Simulation summary

* Ta3Te4 in #176: DFT-PBEsol B0 73 GPa
* Ti2Mo5CrN8 in #156: PET-OMat-S (machine-learned potential) B0 310 GPa
* ordered Mg0.6Hg0.4Se in #119: PET-OMAD-S (machine-learned potential) B0 47 GPa
* ordered Cs1.5Rb0.25K0.25AuP in #8: DFT-PBEsol B0 20 GPa
* Cs4CrSeS3 in #8: PET-OMat-S (machine-learned potential) B0 13 GPa
* Ni12In2AlGa in I4/mmm: SevenNet-l3i5 (machine-learned potential) B0 170 GPa
* LiMn3Pt4Sn4 in P-43m: DFT-PBEsol B0 112 GPa
* HgMoNi2 in #123: DFT-PBEsol B0 188 GPa
* Ti2RhNiSb2 in #160: PET-OMat-S (machine-learned potential) B0 127 GPa
* PbSiO3 (lead(II) metasilicate) in #221: DFT-r2SCAN B0 228 GPa [experimental value: PbSiO3 (P2/c): bulk modulus = 52 GPa (synchrotron X-ray diffraction in a diamond anvil cell with helium)]
* Ti6Ni2N in #12: DFT-PBEsol B0 158 GPa
* Sc4IrNi2 in #166: SevenNet-l3i5 (machine-learned potential) B0 91 GPa
* LaY3Ru4Pb4Si4 in #8: PET-OMat-S (machine-learned potential) B0 90 GPa
* wolframite-type gallium orthoniobate: SevenNet-0 (machine-learned potential) B0 177 GPa
* HfAuCuIn in #216: DFT-PBEsol B0 143 GPa
* MgBePb2As4 in #82: DFT-r2SCAN B0 53 GPa
* YSc3In2N6 in #5: PET-OMat-S (machine-learned potential) B0 174 GPa
* BaO3 in #41: DFT-PBEsol B0 53 GPa
* ScSbSe2S in #6: rVV10 B0 35 GPa
* MnIrCoAl in F-43m: SevenNet-0 (machine-learned potential) B0 205 GPa
* NaLiZnO2 in #12: DFT-PBEsol B0 71 GPa
* Al2SnTe in #122: DFT-PBEsol B0 45 GPa
* Ni2Ge3O8 in #12: rigid-ion Morse (force field) B0 167 GPa
* Au5In5Sn2Bi3 in #160: DFT-PBEsol B0 72 GPa
* KHTe in #1: DFT-PBEsol (remark: doubtful: the k-mesh, or the interpolation on it, may be too coarse) B0 15 GPa
* Ti3SnC in #221: DFT-PBEsol B0 162 GPa
* ordered Ba0.5Sr0.25Ca0.25S in #65: DFT-HSE06 B0 48 GPa
* Zr2TaGe2 in #127: PET-OMat-S (machine-learned potential) B0 143 GPa
* BaCuCrAs2 in I-4m2: PET-OMat-S (machine-learned potential) B0 54 GPa
* VPd5Au2 in #139: DFT-PBEsol B0 202 GPa
* Ta8CoNi3Al12 in #166: MACE-MPA-0 (machine-learned potential) B0 186 GPa
* TiSi4C5 in #8: GFN1-xTB (tight binding) B0 186 GPa